Crystal & Space group & Case & observed & Method & Volume [A^3/atom] \\
\hline
Al2 As3 P3 Sb4 & P3m1, no. 156 & under 4 GPa pressure & - & PET-OMAD-S+D3(BJ) (machine-learned potential) & 23.7 \\
1T-PtSe2 & P-3m1 & +2% biaxial strain in the (0001) plane & unstrained PtSe2 (P-3m1): volume 20.18 Å³/atom (diffraction) & DFT (LDA) & 19.5 \\
Ba2 O6 Sn1 Ti1 & Pmm2, no. 25 & - & - & DFT-r2SCAN & 13.6 \\
α-cesium tin iodide & - & - & CsSnI3 (Pnma): volume 43.59 Å³/atom (300 K, diffraction) & DFT-r2SCAN & 48.7 \\
Mo4 W1 & I4/mmm, no. 139 & - & - & MACE-MPA-0 (machine-learned potential) & 16.1 \\
Co1 Si4 Ti2 Zr1 & Pm, no. 6 & - & - & PET-OMat-S (machine-learned potential) & 15.3 \\
Th2Ga & I4/mcm & - & volume 27.75 Å³/atom (diffraction) & r²SCAN+SOC & 27.7 \\
alpha-NaH2N & Fddd & +3% uniaxial strain along [001] & unstrained NaH2N (Fddd): volume 11.79 Å³/atom (diffraction) & PBEsol+D3(BJ) & 10.2 \\
C2 Si3 & Imm2, no. 44 & - & - & PET-MAD-S 1.6 (machine-learned potential) & 12.3 \\
Ag1 I2 Rb1 & P-3m1, no. 164 & - & - & DFT-PBE & 38.7 \\
I4 Li1 Na3 & P-43m, no. 215 & - & - & PW91 & 42.9 \\
NaBiS$_2$ (sodium bismuth sulfide) & P4/mmm, no. 123 & - & - & DFT-PBE & 23.3 \\
Cl1 Ga1 Sb1 & P-3m1, no. 164 & - & - & PBE+D3(BJ) & 24.5 \\
tausonite (strontium titanate) & - & under 12 GPa pressure & SrTiO3 (Pm-3m) at ambient pressure: volume 11.91 Å³/atom (diffraction) & PET-MAD-S 1.6 (machine-learned potential) & 11.2 \\
Mo1 N2 Zr1 & P-3m1, no. 164 & - & - & DFT-PBE & 11.1 \\
Hf3TiN4 & Pm-3m & +2% biaxial strain in the (111) plane & - & DFT-r2SCAN & 11.3 \\